Calculated properties

At the r2SCAN level, a W substitutional on Hf (W_{Hf}) in hexagonal MoHfN2 [P-6m2] (12.5% W doping) shows a lattice parameter a of 3.607 angstrom, a lattice constant c of 4.430 angstrom, an average bond length at the dopant site (5 nearest neighbors) of 2.077 angstrom and a ΔV_atom/V_atom of -0.912 %.

At the r2SCAN level, a F substitutional on O (F_{O}) (next to 1 Al, 1 Ga and 2 Sc) in monoclinic AlGa2ScO6 [C2/c] (4.17% F doping) shows a lattice parameter a of 9.448 angstrom, a b-axis lattice constant of 8.963 angstrom, a lattice constant c of 5.222 angstrom, an average bond length at the dopant site (4 nearest neighbors) of 2.236 angstrom and a ΔV_atom/V_atom of 1.782 %.

At the r2SCAN level, Cs2VOF5 [I4mm] shows a lattice parameter a of 6.269 angstrom, a lattice constant c of 9.182 angstrom, a mass density of 3.936 g/cc, an average nearest-neighbour interatomic distance of 2.102 angstrom and a minimum interatomic distance of 1.627 angstrom.

According to r2SCAN, a Ge substitutional on Re (Ge_{Re}) in cubic ReSTe [F-43m] (1 of 16 replaced) has a lattice parameter a of 10.20 angstrom, an average bond length at the dopant site (3 nearest neighbors) of 2.494 angstrom and a ΔV_atom/V_atom of 1.910 %.

At the r2SCAN level, trigonal AgMgCl3 [P-31m] shows a lattice parameter a of 6.605 angstrom, a lattice constant c of 6.084 angstrom, a mass density of 3.446 g/cc, an average nearest-neighbour interatomic distance of 2.496 angstrom and a minimum interatomic distance of 2.492 angstrom.

According to r2SCAN, a Zr substitutional on Hf (Zr_{Hf}) (6-fold site) in tetragonal Hf5Si4 [P41212] (1 of 20 replaced) has a lattice parameter a of 7.044 angstrom, a lattice constant c of 12.85 angstrom, an average bond length at the dopant site (6 nearest neighbors) of 2.680 angstrom and a ΔV_atom/V_atom of 0.260 %.

At the PBEsol level, orthorhombic Co3Fe2Mn [Cmmm] shows a lattice parameter a of 2.752 angstrom, a b-axis lattice constant of 3.995 angstrom, a lattice constant c of 11.89 angstrom, a mass density of 8.727 g/cc, an average nearest-neighbour interatomic distance of 2.411 angstrom and a minimum interatomic distance of 2.409 angstrom.

At the r2SCAN level, orthorhombic InPd2Ti2Sb [Fdd2] shows a lattice parameter a of 8.718 angstrom, a b-axis lattice constant of 8.720 angstrom and a lattice constant c of 12.38 angstrom.

According to PBEsol, orthorhombic AlB2PAs2 [Imm2] has a lattice parameter a of 3.500 angstrom, a b-axis lattice constant of 10.52 angstrom, a lattice constant c of 5.087 angstrom, a mass density of 4.067 g/cc, an average nearest-neighbour interatomic distance of 2.068 angstrom and an average distance between P and its 2 nearest neighbours of 1.972 angstrom.

At the r2SCAN level, Cd2HgZnS4 [P1] shows a lattice parameter a of 4.057 angstrom, a b-axis lattice constant of 7.060 angstrom and a lattice constant c of 7.083 angstrom.

At the r2SCAN level, an Ag substitutional on Pd (Ag_{Pd}) (site 3 of 3) in tetragonal Sn3Pd4Sr2As [P-4m2] (1 of 16 replaced) shows a lattice parameter a of 4.663 angstrom, a lattice constant c of 10.51 angstrom, an average bond length at the dopant site (5 nearest neighbors) of 2.784 angstrom and a ΔV_atom/V_atom of 0.777 %.

According to r2SCAN, tetragonal BiSr2F2 [I4/mmm] has a lattice parameter a of 4.068 angstrom, a lattice constant c of 14.39 angstrom, a mass density of 5.888 g/cc, an average nearest-neighbour interatomic distance of 2.701 angstrom and a minimum interatomic distance of 2.472 angstrom.

At the r2SCAN level, Cd6HgS4Se3 [R3m] shows a lattice parameter a of 4.238 angstrom and a lattice constant c of 72.70 angstrom.

At the r2SCAN level, tetragonal FeRuCaSi2 [I-4m2] shows a lattice parameter a of 4.070 angstrom and a lattice constant c of 9.700 angstrom.

According to r2SCAN, chalcostibite copper antimony disulfide [Pnma] has a lattice parameter a of 6.078 angstrom, a b-axis lattice constant of 3.791 angstrom and a lattice constant c of 14.53 angstrom. In experiments on it, a = 6.016, b = 3.797, c = 14.499 Å (powder XRD, on the paper's own axes).

According to r2SCAN, monoclinic Sn2Pd2La [C2/m] has a lattice parameter a of 6.469 angstrom, a b-axis lattice constant of 6.823 angstrom, a lattice constant c of 6.003 angstrom, a mass density of 8.462 g/cc, an average nearest-neighbour interatomic distance of 2.788 angstrom and an interaxial angle β in the conventional cell of 119.2 deg.

According to r2SCAN, a Bi substitutional on Sn (Bi_{Sn}) in tetragonal Cu2ZnSnS4 (CZTS) [I-4] (1 of 5 replaced) has a lattice parameter a of 5.435 angstrom, a lattice constant c of 10.88 angstrom, an average bond length at the dopant site (4 nearest neighbors) of 2.647 angstrom and a ΔV_atom/V_atom of 1.313 %.

According to r2SCAN, orthorhombic Ag2H2F5 [Immm] has a lattice parameter a of 3.480 angstrom, a b-axis lattice constant of 4.920 angstrom, a lattice constant c of 14.00 angstrom, a mass density of 4.332 g/cc, an average nearest-neighbour interatomic distance of 1.491 angstrom and a minimum interatomic distance of 1.010 angstrom.

According to HSE06, a sheet of NbS2H has a lattice parameter a of 3.310 angstrom and a thickness d from the bottommost to the topmost atom of 3.240 angstrom.

At the r2SCAN level, TiAl3-type InPd3 shows a lattice parameter a of 4.132 angstrom and a lattice constant c of 7.490 angstrom. In the lab, it shows a = 4.1, c = 7.476 Å.

At the r2SCAN level, a Fe substitutional on Ru (Fe_{Ru}) (site 1 of 2) in trigonal Co5RhRu2 [P3m1] (25% Fe doping) shows a lattice parameter a of 2.602 angstrom, a lattice constant c of 16.29 angstrom, an average bond length at the dopant site (12 nearest neighbors) of 2.528 angstrom and a ΔV_atom/V_atom of -0.584 %.

At the PBEsol level, a Br substitutional on F (Br_{F}) (site 2 of 6) in monoclinic TiBa2OF6 [Cc] (1 of 24 replaced) shows a lattice parameter a of 11.48 angstrom, a b-axis lattice constant of 9.539 angstrom, a lattice constant c of 7.219 angstrom, a mean dopant–nearest-neighbour distance of 2.490 angstrom and a ΔV_atom/V_atom of 4.123 %.

At the r2SCAN level, Br substituting for Se (next to 4 Cd) in Cd3Zn2Se3Te2 [P1] (1 in 9) shows a lattice parameter a of 4.340 angstrom, a b-axis lattice constant of 6.140 angstrom, a lattice constant c of 11.58 angstrom, an average bond length at the dopant site (4 nearest neighbors) of 2.893 angstrom and a ΔV_atom/V_atom of 2.114 %.

At the PBEsol level, Fe2Si [P4/mmm] shows a lattice parameter a of 2.768 angstrom, a lattice constant c of 8.175 angstrom, a mass density of 7.411 g/cc, an average nearest-neighbour interatomic distance of 2.368 angstrom and a minimum interatomic distance of 2.352 angstrom. In experiments on Fe2Si (phase not stated), the density is 7 g/cm³.